Simulation summary

| Compound | Space group | System | Method | Remark | Result | measured |
|---|---|---|---|---|---|---|
| LiSi2N3 | Cmc21 | - | an optimally tuned hybrid | - | calculated bandgap 7.43 eV | optical gap = 6.4 eV (the energy of exciton creation, at an unstated temperature, by diffuse reflectance) |
| TiV₂C₃ (titanium vanadium carbide) | C2/m | - | r2SCAN | - | atomic volume 9.3 Å3/atom | - |
| Ca2Al2O5 | Ima2 | wavelength: 193, thickness: 2000, diameter: 80, bias: 5, gap: HSE06, bands: semilocal, electron mobility: 18 | HSE06, without spin-orbit coupling | with an input set by hand | calculated absorber energy bandgap (Eg) in the photodiode 5.31 eV | - |
| Ba₂Sc₂O₅ (barium scandium oxide) | Ima2 | temperature: 300 | r2SCAN | - | maximum directional lattice thermal conductivity at room temperature from the Boltzmann transport equation with r2SCAN 3.85 W/m-K; Tr(κL)/3 of the isotopically pure material at room temperature (BTE, r2SCAN functional) 3.21 W/m-K; Γ_4ph/Γ_total of heat-carrying phonons at room temperature (r2SCAN, BTE) 9.0 %; MFP below which phonons contribute 50% of κ_lat at room temperature (r²SCAN, BTE) 47.2 nm; phononic thermal conductivity κph parallel to the crystallographic a axis at room temperature from the BTE at the r2SCAN level 2.70 W/m-K; lattice contribution to the thermal conductivity along b at room temperature (Boltzmann transport, r2SCAN meta-GGA) 3.06 W/m-K | - |
| (101̄4)-oriented MgGeB₂O₆ surface | R3̄ | - | r2SCAN | - | IP 7.46 eV | - |
| (110)-oriented Ba₂GeP₂ surface | P2₁/c | - | r2SCAN+rVV10 | - | E_surf 0.67 J/m^2 | - |
| La-Y-Mg compound LaY₂Mg₂ | I4/mmm | - | r2SCAN | - | E_form -0.08 eV per atom | - |
| AgCdGaTe₃ (silver cadmium gallium telluride) | Cm | (010) face | r2SCAN+rVV10 | - | E_surf 0.35 J/m^2 | - |
| rocksalt YAs | Fm3̄m | - | r2SCAN+rVV10 | - | E_form -1.83 eV per atom | formation enthalpy = -324 kJ/mol (298 K, thermochemical tables) |
| Mn3As | Cmcm | j: 0.65, double counting: fixed, bands: r2scan, kelvin: 600 | r2SCAN+DMFT at 600 K with J = 0.65 eV and a fixed double counting, paramagnetic, with an assumed rate for phonons | - | DMFT resistivity in the paramagnetic state at 600 K 198 μΩ cm; thermopower S (DMFT, PM phase, 600 K) 0.6 μV/K | - |
| MgTi(BO3)2 | R-3 | - | r2SCAN | - | E_form -2.92 eV per atom | - |
| KBO₂ | R3̄c | - | r2SCAN | - | calculated bandgap 4.80 eV | - |
| Bi₆Ca₅O₈Cl₁₂ | Immm | - | r2SCAN | - | phononic thermal conductivity κph parallel to the crystallographic a axis at room temperature from the BTE at the r2SCAN level 1.92 W/m-K; lattice contribution to the thermal conductivity along b at room temperature (Boltzmann transport, r2SCAN meta-GGA) 1.30 W/m-K; lattice thermal conductivity along the c axis at room temperature (BTE, r2SCAN) 0.52 W/m-K; MFP below which phonons contribute 50% of κ_lat at room temperature (r²SCAN, BTE) 5.8 nm; Tr(κL)/3 of the isotopically pure material at room temperature (BTE, r2SCAN functional) 1.26 W/m-K; Γ_4ph/Γ_total of heat-carrying phonons at room temperature (r2SCAN, BTE) 19.4 % | - |
| Ga4SnSb2Te | I-42m | - | HSE06 | - | calculated smallest valence-to-conduction band separation at the same k-point 0.66 eV; calculated electronic band gap Eg with SOC included 0.44 eV; volumetric mass density 5.41 g/cm^3; energy relative to competing phases 18 meV/atom | - |
| Ga4Al2O9 | C2/m | - | r2SCAN with independent particles and HSE06's gap | - | Abbe number 52.2; polarization anisotropy of the absorption onset 0.71 eV; independent-particle electronic dielectric constant 3.24; theoretical maximum solar cell efficiency for a film 500 nm thick 0.0 %; optical absorption coefficient α at 589 nm 0.00 per μm | - |
| Ba-Au compound BaAu₅ | P6/mmm | - | r2SCAN+rVV10 | - | E_form -0.46 eV per atom | - |
| RhTi3S6 | R-3 | (2-1-13) surface | r2SCAN | - | vacuum work function 5.06 eV | - |
| Li2CdSnSe4 | Pmn21 | - | r2SCAN+rVV10 | - | atomic volume 25.8 Å3/atom | Li2CdSnSe4 (Pna21): volume = 25.80 Å³/atom (293 K, diffraction) |
| ZrGeTe₄ | Cmc2₁ | - | AMSET without the carriers' screening of phonons (r2SCAN's bands fitted to HSE06's, with spin-orbit coupling) | - | AMSET-calculated hole mobility μh at 600 K 63 cm²/Vs; maximum p-type power factor at 600 K from AMSET 16.3 μW/(cm K²); Seebeck coefficient calculated with AMSET at 600 K and a hole concentration of 10¹⁹ cm⁻³ 305 μV/K; dimensionless figure of merit at 600 K, optimized over hole concentration, for an assumed phonon thermal conductivity 0.52; second-best-axis μp at 600 K computed with AMSET 69 cm²/Vs; polar optical phonon scattering rate of holes in the pure crystal at 600 K 49.9 per ps | - |
| Sr₂K₃SbO₆ | C2/m | - | r2SCAN | - | atomic volume 16.6 Å3/atom | - |
| Sc2BiTe | R-3m | - | r2SCAN | - | E_form -1.07 eV per atom | - |
| Al₅As₃Se₃ | Pmm2 | - | r2SCANh | - | ε(0) 8.8 | - |
| Sc₂V₄O₉ (scandium vanadium oxide) | P3̄c1 | - | r2SCAN | - | highest Γ-point phonon frequency without LO–TO splitting 640 cm⁻¹; ratio of strongest-line to total infrared intensity (I_max/I_tot) 24 %; integrated molar absorption coefficient of the strongest IR line 4528 km/mol per formula unit; total IR intensity per unit volume 117.11 km/mol per Å³; frequency of the most intense IR-active mode 457 cm⁻¹ | - |
| AgNb2Te4 | Pm | - | r2SCAN+rVV10 | - | bulk modulus B 56 GPa | - |